Formula	Space group	System	expt.	Theory	Remark	Result
AlBN2	R3m, rhombohedral	-	-	DFT-PBE	-	average volume per atom 8.3 Å³ per atom
Hf3TiN4	Pmm2	neutral Hf vacancy (site 1 of 3), 32-atom cell, from the pure elements	-	DFT-PBE	-	defect formation energy 3.72 eV
ReMnSb8	P1, triclinic	-	-	DFT-r2SCAN	-	electronic DOS in a window of about ±0.4 eV centered on the Fermi energy 0.396 states/eV per atom; spin polarization around the Fermi energy -1.95 %; largest local magnetic moment (spin contribution) 2.940 μ_B
BiS2	C2/m	(001) surface, 4.4 Å film	-	DFT-r2SCAN	-	mean distance to the closest neighbouring atom 2.383 Å; distance between the top and bottom atomic planes of the slab 3.056 Å; smallest interatomic separation 2.087 Å
InAlSn4P2	P-6m2	-	-	DFT-PBEsol	-	lattice parameter along the a axis 3.796 Å; c-axis length 14.99 Å; ρ 6.024 g/cm^3; mean distance to the closest neighbouring atom 2.803 Å; mean nearest-neighbour (NN) distance of aluminum for a coordination number of 6 2.905 Å
hafnium titanate	Pmc2_1, orthorhombic	neutral O monovacancy (V_O) (next to 2 Ti), relative to the pure elements, supercell of 24 atoms	-	SCAN	doubtful: it includes the strain energy of another functional's geometry	defect formation energy 6.25 eV
ReNbSi	P-62m, hexagonal	(10-10) surface, 17.7 Å thick layer	-	DFT-PBEsol	-	workfunction 4.53 eV
hcp cobalt	-	(0001) surface, 6.0 Å thick layer	-	WC	-	electronic DOS in a window of about ±0.2 eV centered on the Fermi energy 1.214 states/eV per atom; spin polarization around the Fermi energy -74.47 %; largest local magnetic moment (spin contribution) 1.747 μ_B
shcherbinaite (vanadium(V) oxide)	-	(010) surface, 17.3 Å thick layer	V2O5 (Pmmn): electron affinity = 6.46 eV	DFT-PBEsol	-	CBM depth below vacuum 5.66 eV
Cu2InAlO4	R-3m	(11-20) surface, 4.6 Å film	-	DFT-r2SCAN	doubtful: it includes the strain energy of another functional's geometry	γ_surf 1.12 J/m²
AlScYN3	P3m1, trigonal	(11-20) surface, 9.5 Å thick layer	-	DFT (LDA)	-	ionization potential 3.43 eV
1T-hafnium diselenide	-	two-dimensional crystal, 4-layer stack	-	revPBE	-	CBM depth below vacuum 5.02 eV
tantalum dioxide	I4_1/amd, tetragonal	-	TaO2 (P42/mnm): band gap = 0.3 eV (film, spectroscopic ellipsometry)	DFT-r2SCAN	-	calculated band-gap energy 0.00 eV
WMo2	Fmmm	(001) surface, 20.0 Å film	-	DFT-PBE	-	electronic DOS in a window of about ±0.2 eV centered on the Fermi energy 0.712 states/eV per atom
Hg2Ca3	P4/mbm, tetragonal	(100) surface, 12.6 Å thick layer	-	DFT-PBE	doubtful: it includes the strain energy of another functional's geometry	γ_surf 0.72 J/m²
GaInPAs	Pm, monoclinic	(010) surface, 14.2 Å thick layer	-	DFT-PBEsol	-	mean distance to the closest neighbouring atom 2.418 Å; distance between the top and bottom atomic planes of the slab 13.06 Å; smallest interatomic separation 2.320 Å
Ru6MoW	P-6m2, hexagonal	neutral Ru monovacancy (V_Ru) (site 2 of 2), relative to the pure elements, supercell of 24 atoms	-	DFT-PBE	doubtful: it includes the strain energy of another functional's geometry	defect formation energy 2.42 eV
ZnCdAl4O8	F-43m	-	-	MACE-MPA-0 (machine-learned potential)	-	average volume per atom 10.3 Å³ per atom
Al8Se7S	Cm, monoclinic	Pb-on-Al substitution (Pb_Al) (site 8 of 8), 1/16 substitution	-	DFT-r2SCAN	doubtful: it includes the strain energy of another functional's geometry	energy of substitution 2.16 eV
AlIn3O6	R3, rhombohedral	-	-	SevenNet-0 (machine-learned potential)	-	average volume per atom 12.0 Å³ per atom
rutile vanadium dioxide	P4_2/mnm, tetragonal	(001) surface, 4.3 Å thick layer	-	DFT (LDA)	doubtful: it includes the strain energy of another functional's geometry	γ_surf 1.89 J/m²
VSe2	P-3m1	As substituting for Se, under +1.5% of biaxial strain in the (0001) plane, 1 in 16	-	SevenNet-l3i5 (machine-learned potential)	doubtful: it includes the strain energy of another functional's geometry	energy of substitution 0.92 eV
SnSi4C5	Imm2, orthorhombic	neutral C monovacancy (V_C) (next to 3 Si), 30 atoms/cell	-	DFT-PBEsol	-	calculated widest band gap in the vicinity of the Fermi level 0.203 eV; calculated E_LUMO − E_HOMO 0.113 eV
CuNaO	I4/mmm, tetragonal	Cd-on-Cu substitution (Cd_Cu), 1/12 substitution	-	DFT-PBEsol	doubtful: the moment doesn't fit the electron count, so bands are partly filled on this k-mesh	M_tot per cell 0.565 μ_B; largest local magnetic moment (spin contribution) 0.068 μ_B